Computed values

Task: estimate the PET-OMat-S (machine-learned potential) result for In$_2$SbAlAs$_4$ in P3m1, #156 (remark: without LO-TO splitting).
Answer: top zone-centre optical mode 299 1/cm

Task: estimate the revPBE result for Nb5N6 in P63/mcm (remark: doubtful).
Answer: density of states N(E) averaged over approximately E$_F$ ± 0.4 eV 0.291 states/eV per atom

Task: estimate the PET-OMat-S (machine-learned potential) result for PbSnSSe in P4/mmm, #123 (uniaxial strain ∥ [110]: +2%, transverse dimensions constant).
Answer: elastic strain energy 3.651 meV atom⁻¹ and uniaxial tensile stress (negative in compression) 2.064 GPa

Task: estimate the r2SCAN+rVV10 result for Pt$_2$Se$_3$Te in P$\bar{3}$m1, #164.
Answer: density of states N(E) averaged over approximately E$_F$ ± 0.4 eV 0.278 states/eV per atom

Q: What does rigid-ion Morse (force field) give for Ba$_2$ZrSnO$_6$ in P4/mmm, #123 (under biaxial strain of +0.5% in the (001) plane)?
A: The elastic strain energy is 0.806 meV atom⁻¹ and the mean biaxial stress (tension positive) is 1.760 GPa.

Q: What does LDA give for C2Si in P3m1?
A: The calculated bandgap energy is 1.19 eV.

When Al0.5Ga0.5N (alloy, P63mc) is measured, the electronic permittivity is 4.4 (film, in the basal plane, infrared ellipsometry).
Q: What does GGA-PBEsol give for AlGaN$_2$ in P4/mmm, #123 (+0.5% axial strain in the [110] direction)?
A: The softest optical mode frequency at q = 0 (negative if unstable) is 216.5 1/cm and the mean high-frequency relative permittivity is 6.512.

In the lab, BaTiO3 (Amm2) shows a = 3.99, b = 5.669, c = 5.682 Å (diffraction, on the paper's own axes). In the lab, unstrained BaTiO3 (phase II) shows a density of 6.02 g/cm³ (calculated density, as from X-ray cell).
Q: What does GGA-PBEsol give for BTO in Amm2, #38 (under biaxial strain of -1.6% in the (001) plane)?
A: The cell length a is 3.898 Å, the b-axis lattice constant is 5.593 Å, the c is 5.758 Å, the density is 6.170 g/cm³, the average nearest-neighbor distance is 2.064 Å and the minimum distance from Ti to its nearest neighbors is 1.867 Å.

Task: estimate the SevenNet-l3i5 (machine-learned potential) result for Hg$_2$PI in R3m, #160 (remark: doubtful: it relaxed to a cell whose proportions differ from the given one's by over 8%; without LO-TO splitting).
Answer: top zone-centre optical mode 274 1/cm

Task: estimate the GGA-PBEsol result for TaW in Cmmm (-3% uniaxial strain along [010]).
Answer: volume per atom 16.4 Å³ per atom

Q: What does PET-OMAD-S (machine-learned potential) give for NaAgCl$_2$ in P3m1, #156?
A: The volume per atom is 21.1 Å³ per atom.

Task: estimate the EAM (force field) result for Zr$_6$Au$_2$Cu in C2/m, #12 (applied [010]–[100] shear of +2.4%) (remark: doubtful: it relaxed to a cell whose proportions differ from the given one's by over 8%).
Answer: elastic strain energy 0.369 meV atom⁻¹ and shear stress component 0.232 GPa

Q: What does GGA-PBE give for In$_2$GaAlO$_6$ in R3, #146 (pressurized to 7.5 GPa)?
A: The calculated E$_g$ (direct) is 2.256 eV.

Q: What does LAK give for FeCo$_2$Pd in P$\bar{6}$m2, #187?
A: The density of states N(E) averaged over approximately E$_F$ ± 0.2 eV is 0.522 states/eV per atom, the average v$_F$ is 4.699 10⁵ m/s, the spin polarization near the Fermi level is -54.56 % and the maximum atom-resolved spin moment is 2.967 Bohr magnetons.

Task: estimate the GGA-PBE result for Li$_2$MnV$_3$O$_8$ in R3m, #160 (pressurized to 8 GPa) (remark: doubtful: the gap is so narrow that the bands may be inverted).
Answer: harmonic mean of the directional hole effective masses 1.966 m_e

Q: What does HSE give for a sheet of scandium(III) telluride (uniaxial strain of -2% parallel to the shortest primitive vector)?
A: The EA is 4.46 eV.

Q: What does GGA-PBEsol give for LaMnZn$_2$ in P4/mmm, #123 (under biaxial strain of -1.5% in the (001) plane)?
A: The magnetic moment is 0.82 μ_B/atom.

Task: estimate the GGA-PBE result for TaNbVN$_3$ in P$\bar{6}$, #174.
Answer: enthalpy of formation -1.05 eV/atom

Task: estimate the GGA-PBE result for BaFe$_3$NiC in P6/mmm, #191.
Answer: enthalpy of formation 0.29 eV/atom

Q: What does LDA give for FeGeSiO$_6$ in P2, #3?
A: The magnetic moment is 0.44 μ_B/atom.

Q: What does r²SCAN give for HfZrTi$_2$Mo$_2$N$_6$ in Pm, #6?
A: The cell length a is 5.418 Å, the b-axis lattice constant is 3.068 Å, the c is 7.646 Å, the density is 8.383 g/cm³, the average nearest-neighbor distance is 2.113 Å and the conventional unit-cell parameter β is 91.20 °.

Q: What does mBJ give for HfZr$_2$SiO$_8$ in I$\bar{4}$, #82?
A: The calculated E$_g$ (direct) is 5.156 eV.

Q: What does HSE give for HfZrS4 in P-3m1 (+4.5% biaxial strain in the (0001) plane)?
A: The calculated bandgap energy is 1.71 eV.

Q: What does LDA give for CoAg$_2$Cu in Pmm2, #25 (pressurized to 9 GPa)?
A: The magnetic moment is 0.41 μ_B/atom.